Simulation summary

crystal	symmetry	case	method	remark	result	measured
TaGe2Sb	P3m1, no. 156	using the VGe2Sb cell parameters	r²SCAN+D3(BJ)	-	computed energy gap 0.00 eV	-
BaPbO3	Imma, no. 74	+1% [100] uniaxial strain	DFT (PBEsol)	-	minimum optical phonon frequency ω_min at the Γ point (imaginary modes negative) 47.41 cm⁻¹	-
SnSSe	-	freestanding sheet	HSEsol	-	ionization energy 6.79 eV	-
SnHgSe2	P4/mmm, no. 123	under 1.5 GPa pressure	LAK	-	mean density of states in a window of roughly ±0.2 eV centred on E_F 0.235 states/eV per atom; average Fermi velocity 8.133 10⁵ m/s	-
PdAu4	C2/m, no. 12	(010)-plane biaxial strain: -1.5%	DFT (PBEsol)	-	volume per atom 16.3 Å³/atom	-
BaSc2ZrO6	P4/mmm, no. 123	-	DFT (PBEsol)	-	E_form -3.01 eV atom⁻¹	-
dhcp Cu	-	-	DFT (PBE)	-	D_calc 8.734 g/cm3; average nearest-neighbor distance ⟨d_NN⟩ 2.569 angstrom; unit-cell edge length a 2.569 angstrom; cell length c 8.453 angstrom; average Cu-site bond length (12 nearest neighbors) 2.576 angstrom	Cu (Fm-3m): density 8960 kg/m³ (at STP)
Pr	Fm-3m	-	LDA (VWN)	-	computed energy gap 0.00 eV	Pr (phase not stated): band gap 0 eV (metallic, no gap)
Bi2Se3	Pnma, no. 62	(010) biaxial strain, ε_∥ = -4.5%, ε_⊥ = 0	PBE+D3(BJ)	-	average electron effective mass 0.22 mₑ	unstrained Bi2Se3 (trigonal, R-3m): electron mass 0.15 m_e (density-of-states)
TiWRu2	P4/mmm, no. 123	-	DFT (PBEsol)	-	E_form -0.27 eV atom⁻¹	-
LiBr	P63/mmc, no. 194	(10-10)-plane biaxial strain: -1%	DFT (PBE)	without LO-TO splitting	highest optical phonon frequency at Γ 388 cm⁻¹	LiBr (Fm-3m): highest zone-centre phonon 171 cm⁻¹ (film, 295 K, far-infrared transmission minimum)
Zr2HfNb2N5	R3m, no. 160	-	PET-OMAD-S (machine-learned potential)	without LO-TO splitting	highest optical phonon frequency at Γ 561 cm⁻¹	-
MoSeTe	-	sheet, +2.4% uniaxial strain in its plane, at right angles to a shortest lattice vector	DFT-LDA	-	electron affinity χ 4.27 eV	-
B2 NiAl	Pm-3m, no. 221	+3.6% [001] uniaxial strain	EAM (force field)	-	minimum optical phonon frequency ω_min at the Γ point (imaginary modes negative) 318.3 cm⁻¹	-
Li2NbBiO6	R3, no. 146	(0001)-plane biaxial strain: +2%	DFT (PBEsol)	-	elastic strain energy 4.335 meV/atom; mean in-plane normal stress in the tension-positive convention 3.183 GPa	-
NbPtNi	Imm2, no. 44	-	PET-OMat-S (machine-learned potential)	-	minimum optical phonon frequency ω_min at the Γ point (imaginary modes negative) 129.5 cm⁻¹	-